Mg7Si4O14(OH)2 (#5) | r²SCAN, at 300 K with vibrations | volume 9.4 Å³ per atom; vs experiment: Mg7Si4O14(OH)2 (Pmma): volume = 9.28 Å³/atom (diffraction)
ThS (#225) | r²SCAN-L | formation energy -1.99 eV per atom; vs experiment: formation enthalpy = -399.6 kJ/mol (298 K)
chalcopyrite AgAlSe2 | rVV10 | lattice constant a 6.071 Å | lattice constant c 11.108 Å; vs experiment: a = 5.968 Å
LuNi2B2C (#139) | BLYP | volume 11.0 Å³ per atom
LiAlO2 (#92) | r²SCAN+D4 | lattice constant a 5.143 Å | lattice constant c 6.227 Å; vs experiment: a = 5.171, c = 6.284 Å (γ)
tetragonal CsAuCl3 perovskite | DFT (PBEsol) | lattice constant a 7.331 Å | lattice constant c 10.842 Å; vs experiment: a = 7.49, c = 10.87 Å (tetragonal perovskite superlattice)
perovskite KZnF3 (#221) | r²SCANh | bulk modulus 86 GPa; vs experiment: bulk modulus = 77.6 GPa (from measured elastic constants)
zinc-blende ZnSe (F-43m) | r²SCAN+D4 | isotropic shear modulus 30.2 GPa | isotropic Young's modulus 78.7 GPa | isotropic Poisson's ratio 0.305 | elastic constant C11 91.8 GPa | elastic constant C12 54.8 GPa | elastic constant C13 54.8 GPa; vs experiment: shear modulus = 29.1 GPa, Young's modulus = 69 GPa, Poisson's ratio = 0.28 (sphalerite, CVD material), C11 = 81 GPa (cubic ZnS structure), C12 = 49.8 GPa (cubic)
rock-salt CsF | PBE0 | formation energy -2.72 eV per atom; vs experiment: formation enthalpy = -530.8 kJ/mol (B1, 298 K)
perovskite GdMnO3 | vdW-DF2 | volume 12.6 Å³ per atom; vs experiment: volume = 11.59 Å³/atom (diffraction)
perovskite YTiO3 (#62) | RPBE | formation energy -3.01 eV per atom
CdO (Fm-3m) | DFT (r2SCAN) | transverse speed of sound 2.55 km/s
YNiAl2 (#63) | DFT (r2SCAN) | lattice constant a 4.025 Å | lattice constant b 10.311 Å | lattice constant c 6.827 Å
Cs2HfF6 (#164) | vdW-DF2 (remark: without LO-TO splitting) | highest zone-center phonon 552 cm⁻¹
paraelectric CsH2PO4 | PBE0 | volume 15.0 Å³ per atom; vs experiment: volume = 14.67 Å³/atom (diffraction)
Tb4GaSbS9 (#41) | revPBE+D3 | lattice constant a 13.398 Å | lattice constant b 13.673 Å | lattice constant c 13.816 Å; vs experiment: a = 13.53, b = 13.85, c = 14.05 Å (293 K, diffraction, on the paper's own axes)
FeB-type ThSi | SCAN | lattice constant a 7.967 Å | lattice constant b 4.105 Å | lattice constant c 5.894 Å; vs experiment: a = 7.88, b = 4.15, c = 5.89 Å (diffraction, on the paper's own axes)
perovskite KNiF3 | HSEsol | formation energy -2.69 eV per atom
BaEr2ZnO5 (#62) | PBE0 (remark: of the electrons alone, at long wavelengths) | refractive index 1.99 | birefringence 0.0150
Ba5In4Te4S7 (Imm2) | hybrid DFT (HSE06) | formation energy -1.49 eV per atom
NaCl-type TmTe, 4f electrons not frozen in the core | DFT (r2SCAN) | lattice constant a 6.256 Å; vs experiment: a = 6.049 Å (diffraction)
CdSiP2 (#122) | DFT (r2SCAN) | lattice constant a 5.688 Å | lattice constant c 10.481 Å; vs experiment: a = 5.678 Å
CsCdAuS2 (#67) | optB86b-vdW | lattice constant a 6.558 Å | lattice constant b 13.864 Å | lattice constant c 6.108 Å; vs experiment: a = 6.583, b = 14.055, c = 6.037 Å (diffraction, on the paper's own axes)
spinel ZnSc2S4 | HSEsol | calculated least direct gap 1.43 eV; vs experiment: band gap = 2.1 eV (spinel)
Tl2Te (#15) | rVV10 | volume 35.1 Å³ per atom; vs experiment: volume = 32.68 Å³/atom (293 K, diffraction)
eta-carbide-type Ti4Ni2O | DFT (r2SCAN) | volume 12.8 Å³ per atom; vs experiment: volume = 12.98 Å³/atom (diffraction)
UO (Fm-3m) | r²SCAN, corrected for spin-orbit coupling | formation energy -2.56 eV per atom
CuCd(SeO3)2 (P21/c) | RPBE (remark: it relaxed far from the starting structure; in its own antiferromagnetic order) | magnetic moment 0.00 μB per atom
wurtzite MgTe | r²SCAN+D4 | formation energy -1.06 eV per atom; vs experiment: formation enthalpy = -208 kJ/mol (wurtzite (B4), 298 K)
Tl3VS4 (#217) | DFT (r2SCAN) | formation energy -0.74 eV per atom
Tl3CuNb2Se12 (#14), structure from r2SCAN with the rVV10 vdW correction | hybrid DFT (HSE06) | calculated band gap 1.68 eV
rock-salt VN (#225) | rVV10 | volume 9.0 Å³ per atom; vs experiment: volume = 8.79 Å³/atom (diffraction)